CsMnInTe3 (C2/c): calculated and measured properties

Volume. Experiment gives 38.62 Å³/atom (293 K, diffraction). Calculations give 38.67 Å³/atom with r2SCAN+rVV10.